Crystal; Space group; Case; Theory; Remark; Result; experimental value
Sn2GeO6; Pbcn; -; r²SCAN; -; total magnetic moment per atom 0.00 μB per atom; -
Y2BaTe4; I-42d; (112) facet; r²SCAN+rVV10; -; surface formation energy 0.59 J/m^2; -
Al2AsP; P-4m2; -; r²SCAN; -; V/N 21.7 A^3/atom; -
orthorhombic calcium hafnate; -; (001) facet; r²SCAN; -; ionisation energy 6.13 eV; -
Nd2Sr2O5; R-3m; -; HSE06; 4f levels left out; calculated direct gap E_g^dir 5.35 eV; -
Pt4Ge3Te5; P1; ISPIN = 1; r²SCAN+rVV10; -; formation energy -0.41 eV/atom; -
AgMgSiTe3; P-31m; -; r²SCAN+rVV10; -; total magnetic moment per atom 0.00 μB per atom; -
MoW3Ta3LaSe14; P-6; -; r²SCAN+rVV10; -; "density 7.86 g/cm3; energy relative to the most stable decomposition products 55 meV/atom; cohesive energy of the solid 5.33 eV/atom"; -
Ir5FeLa4; C2; -; r²SCAN; the magnetic order is undecided; total magnetic moment per atom 0.00 μB per atom; -
NiTa2O6; P42/mnm; -; HSE06; -; V/N 11.3 A^3/atom; volume 11.33 Å³/atom (diffraction)
Ta9S; P4/nmm; -; r²SCAN; -; "modulus of rigidity 57 GPa; modulus of elasticity in tension 145 GPa"; -
W2Ba3O9; R-3c; -; r²SCAN+rVV10; -; "modulus of rigidity 34 GPa; modulus of elasticity in tension 89 GPa"; -
Al3Sr4Ba2Sb3O18; P-3m1; -; HSE06; -; "calculated direct gap E_g^dir 4.58 eV; calculated E_gap with SO coupling 4.58 eV"; -
Nb3Sc6C8; P1; -; r²SCAN; -; "site magnetic moment (max.) 0.04 μB; μ_0M_s 0.05 T; absolute spin polarisation at the Fermi level 24 %"; -
Ga3CuNd2; Imm2; (110) facet; PBEsol; -; surface formation energy 1.20 J/m^2; -
W7In8Se15S7; P-3; -; r²SCAN; -; "modulus of rigidity 16 GPa; modulus of elasticity in tension 39 GPa"; -